Within r2SCAN, Fe [Fm3̄m, No. 225] is found to have a calculated bandgap energy of 0.00 eV. Experimentally, Fe (phase not stated) has a band gap of 0 eV (a metal, no gap). TaRu₇ intermetallic [P6̄m2, No. 187] was studied in r2SCAN, where its formation enthalpy equals -0.10 eV/atom. V₃GeC [Cmcm, No. 63] (double counting: fixed, bands: r2scan, kelvin: 600) was studied in r2SCAN+DMFT at 600 K with a fixed double counting, paramagnetic, where its paramagnetic DMFT band gap equals 0.0 eV and its mass enhancement m*/m from DFT+DMFT equals 1.24. Within AFQMC on cohesion (against r2SCAN), ordered MgSe₀.₅S₀.₅ [P4̄m2, No. 115] is found to have an AFQMC correction to E_coh of 0.01 eV/atom. Within r2SCAN, the (110) surface of Ti2Ni [I4/mmm] (no spin) is found to have an E_surf of 2.11 J/m². C6H8O2N3Cl [P21/c] was studied in r2SCAN+D4, where its total magnetic moment per atom equals 0.00 μ_B/atom. Within r2SCAN, the (10-10) surface of wurtzite LiBr [P63mc] is found to have an E_surf of 0.20 J/m². Within r2SCAN+rVV10, K2Na4Zn2O5 [P42/mnm] is found to have a formation enthalpy of -1.48 eV/atom. ordered SrSe₀.₂₅S₀.₇₅ [C2/m, No. 12] was studied in HSE06, where its calculated direct gap Eg^dir equals 3.69 eV and its calculated band-gap energy (incl. SOC) equals 3.23 eV. FeCo₂Sn₃ intermetallic [Pmma, No. 51] was studied in r2SCAN, where its calculated density equals 8.37 g/cm^3, its energy relative to competing phases equals 141 meV/atom, its cohesive energy (E_coh) equals 3.92 eV/atom and its DOS(EF) equals 0.53 per eV per atom. The (1 1 1) facet of Au₂Bi intermetallic [Fd3̄m, No. 227] was studied in r2SCAN+D4, where its E_surf equals 0.84 J/m². pyrophanite (MnTiO₃) [R3̄, No. 148] was studied in HSE06, where its modulus of elasticity (HSE06) equals 181 GPa, its modulus of rigidity (G) equals 68.2 GPa and its bulk modulus calculated with the HSE06 hybrid functional equals 178 GPa. Experimentally, MnTiO3 (R-3) has a bulk modulus of 170 GPa. OsSn intermetallic [P2₁3, No. 198] was studied in r2SCAN, where its calculated density equals 14.74 g/cm^3, its energy relative to competing phases equals 457 meV/atom and its cohesive energy (E_coh) equals 5.23 eV/atom. Within r2SCAN, AlN [F-43m] is found to have a formation enthalpy of -1.62 eV/atom. Experiment gives AlN (P63mc) a formation enthalpy of -318 kJ/mol (298 K, Kubaschewski thermochemical tables). Fe₅Co₄ intermetallic [I4/mmm, No. 139] was studied in r2SCAN, where its B0 equals 199 GPa. Within r2SCAN, Sc₆Au₅Cd intermetallic [Cmmm, No. 65] is found to have a modulus of rigidity (G) of 36 GPa and a Young's modulus E of 98 GPa. Within HSE06, LiSi₂N₃ [Cmc2₁, No. 36] is found to have a calculated direct gap Eg^dir of 6.97 eV. SnVO(PO₄) [P1̄, No. 2] was studied in r2SCAN+U, where its max. atomic moment equals 1.53 μB, its volume magnetization μ0M equals 0.00 T and its E(lowest non-FM order) − E(FM) equals -1 meV per magnetic atom. Y₁₂Ni₆Pb intermetallic [Im3̄, No. 204] (bands: pbesol) was studied in PBEsol+Gutzwiller, where its Gutzwiller mass enhancement m*/m equals 1.00, its Gutzwiller linear specific-heat coefficient γ per f.u. equals 57.9 mJ/(mol K²) and its √⟨m_z²⟩ on the most magnetic site (DFT+Gutzwiller) equals 0.70 μB. Within r2SCAN, by a search for non-collinear orders, Ni₅O₄(AsO₄)₂ [C2/m, No. 12] is found to have a M_tot (noncollinear) of 0.00 μB per formula unit. NaLiFe2Si4O12 [C2] was studied in derived from the RPA on the spins' coupling (on r2SCAN+U's orbitals) (remark: too small to rank the orders), where its RPA energy of the ferromagnetic state relative to the most stable antiparallel order equals 4.3 meV per magnetic atom. Within r2SCAN, the (112̄0) facet of UMg₃Ni₈ intermetallic [R3m, No. 160] is found to have a work function φ of 3.97 eV. Cr₂Rh₃ intermetallic [I4/mmm, No. 139] was studied in r2SCAN, where its B0 equals 201 GPa. Within PBEsol, gamma''-FeN is found to have a calculated density of 6.38 g/cm^3, an energy relative to competing phases of -158 meV/atom and a DOS(EF) of 0.62 per eV per atom.